Formula  Symmetry  Case  Method  Remark  Result  measured
rock-salt LiCl  -  uniaxial [001] strain of -0.8%  PET-OMat-S (machine-learned potential)  -  V/N 17 Å3/atom  unstrained LiCl (Fm-3m): volume = 17.00 Å³/atom (diffraction)
Cs2Pb2Cl3Br3  P-4m2  -  SCAN  -  calculated Eg (direct) 2.268 eV  CsPbBr1.5Cl1.5 (alloy, Pnma): band gap = 2.72 eV
HfTiO4  Pmc21  -  r2SCAN  -  V/N 18 Å3/atom  -
MoSeTe  Pm, no. 6  -  vdW-DF-C09  -  directionally averaged hole effective mass (harmonic mean) 1.714 m_0  -
ordered SrHf₀.₅Zr₀.₅O₃  P4/m, no. 83  -  HSE06@PBE  -  calculated Eg (direct) 5.504 eV  -
Pb3Se2Te  C2/c  -  PBE  -  V/N 32 Å3/atom  -
B1 GaN  -  -  PBEsol  doubtful: it includes the strain energy of another functional's geometry  relative energy vs. the wurtzite polymorph 436.0 meV atom⁻¹  -
AlNbSe₂Te₂  P-6m2, no. 187  -  rev-vdW-DF2  -  density of states N(E) averaged over approximately EF ± 0.2 eV 1.134 states/eV per atom  -